DFT results

rev-vdW-DF2 predicts that MgGeO2 (P4/nmm) has a volume of 13.5 Å³/atom.
DFT-PBEsol predicts that delta-HfH2 has a volume of 8.5 Å³/atom. In the lab, HfH2 (I4/mmm) shows a volume of 8.77 Å³/atom (diffraction).
DFT-PBEsol predicts that Ge3Sb2Se3Te3 (C2/m) (biaxially strained by +0.8% in the (001) plane) has a volume of 26.5 Å³/atom.
DFT (LDA) gives CrCdTe2 (R3m) a volume of 30.7 Å³/atom.
DFT-r2SCAN predicts that K3Sb (P63/mmc) has a volume of 43.0 Å³/atom. In the lab, it shows a volume of 42.02 Å³/atom (diffraction).
DFT (LDA) gives CSi2O6 (C2) a volume of 10.1 Å³/atom.
PBE+D3(BJ) gives TaMoSe3Te (P3m1) a volume of 21.6 Å³/atom.
DFT-PBEsol gives ZnN2O6 (Pa-3) (biaxially strained by -1.5% in the (110) plane) a volume of 11.5 Å³/atom.
DFT-PBEsol gives NiPdPtFe (Pmmm) (-1% strain applied along the [010] axis) a volume of 13.1 Å³/atom.
MACE-MPA-0 (machine-learned potential) predicts that SnZrSr2O6 (I4/m) has a volume of 14.0 Å³/atom.
PBE+D3(BJ) predicts that 2H-TaS2 has a volume of 18.9 Å³/atom. In the lab, TaS2 (P63/mmc) shows a volume of 19.18 Å³/atom (diffraction).
DFT-PBEsol predicts that BaB6 (Pm-3m) (biaxially strained by +3% in the (111) plane) has a volume of 11.4 Å³/atom. Experiment gives unstrained BaB6 (Pm-3m) a volume of 11.11 Å³/atom (diffraction).
PET-OMAD-S (machine-learned potential) predicts that SnGe2O6 (C222) (under 5 GPa pressure) has a volume of 16.9 Å³/atom.
rev-vdW-DF2 predicts that ReMoSe4 (Cm) (-3.6% strain applied along the [100] axis) has a volume of 19.8 Å³/atom.
DFT-PBEsol predicts that SnGe5N8 (I-4) has a volume of 11.9 Å³/atom.
r2SCAN+rVV10 gives Bi2Pt (I4/mmm) a volume of 24.9 Å³/atom. In the lab, Bi2Pt (Pa-3) shows a volume of 25.09 Å³/atom (diffraction).
optB88-vdW predicts that 1T-SnSSe has a volume of 25.5 Å³/atom.
RPBE predicts that LaAu3GeAl (P2/m) has a volume of 21.3 Å³/atom.
SevenNet-l3i5 (machine-learned potential) predicts that gahnite (Al2ZnO4) (+0.75% strain applied along the [111] axis) has a volume of 9.8 Å³/atom. In the lab, unstrained Al2ZnO4 (Fd-3m) shows a volume of 9.46 Å³/atom (diffraction).
DFT-PBEsol predicts that LuScS3 (R-3c) has a volume of 22.7 Å³/atom.
DFT-r2SCAN gives RhPt (R-3m) a volume of 14.6 Å³/atom.
rev-vdW-DF2 gives AlIn4Sb4As (Imm2) a volume of 33.9 Å³/atom.
DFT-PBEsol gives Pb2ZrHfO6 (Pmm2) (+1% biaxial strain in the (001) plane) a volume of 14.4 Å³/atom.
WC gives Zn3Hg2S4Se (R3m) a volume of 22.7 Å³/atom.
DFT-PBEsol gives GaCuPCl (R3m) (+1.5% strain applied along the [0001] axis) a volume of 20.3 Å³/atom.
MACE-MPA-0 (machine-learned potential) predicts that Ru2CoPtAl4 (P4/mmm) has a volume of 13.3 Å³/atom.
DFT-PBEsol gives CsCl-type ZnLa a volume of 25.1 Å³/atom. In the lab, it shows a volume of 26.37 Å³/atom (diffraction).
DFT-PBE gives 2H-SiC (P63mc) (at 10 GPa) a volume of 10.1 Å³/atom. In the lab, SiC (P63mc) at ambient pressure shows a volume of 10.34 Å³/atom (diffraction).
PET-OMAD-S (machine-learned potential) predicts that GaAl2N3 (P-3m1) (+3.6% biaxial strain in the (10-10) plane) has a volume of 9.2 Å³/atom.
DFT (LDA) gives AlGaN2 (P3m1) a volume of 10.7 Å³/atom.
DFT-r2SCAN gives α-CsSb a volume of 48.4 Å³/atom. Experiment gives it a volume of 46.16 Å³/atom (diffraction).
PET-MAD-S 1.6 (machine-learned potential) gives W3Mo2Si10 (Fmmm) (+1.5% uniaxial strain along [100]) a volume of 13.5 Å³/atom.